| compound | symmetry | case | theory | remark | result | lab value |
|---|---|---|---|---|---|---|
| Hf3ZrN4 | Cmmm | - | DFT-PBE | - | density of electronic states g(E) within roughly 0.2 eV on either side of the Fermi level 0.319 states/eV per atom | - |
| InScN2 | P3m1 | - | MS2 | - | electron effective mass m* 0.19 m0 | - |
| KLaSn2O6 | Fm-3m | - | r²SCAN+rVV10 | doubtful: it includes the strain energy of another functional's geometry | E_f -2.40 eV/atom | - |
| Hg2ClI | I4mm | +3% uniaxial deformation along [110] | DFT (LDA) | without LO-TO splitting | highest optical phonon frequency at Γ 248 cm-1 | - |
| PtPb4 | Ccce | - | optB88-vdW | - | density of electronic states g(E) within roughly 0.2 eV on either side of the Fermi level 0.413 states/eV per atom | - |
| trigonal Se | P3221 | at 4 GPa | DFT (LDA) | - | calculated energy gap 0.26 eV | Se (hexagonal selenium, P3121) at ambient pressure: band gap = 1.8 eV (quoted experimental value) |
| thortveitite-type Cd2V2O7 | - | ε_biax = -2.4% in the (001) plane | DFT-PBEsol | - | calculated energy gap 2.27 eV | - |
| OsGe | P2_13 | - | DFT (r2SCAN) | without LO-TO splitting | highest optical phonon frequency at Γ 312 cm-1 | - |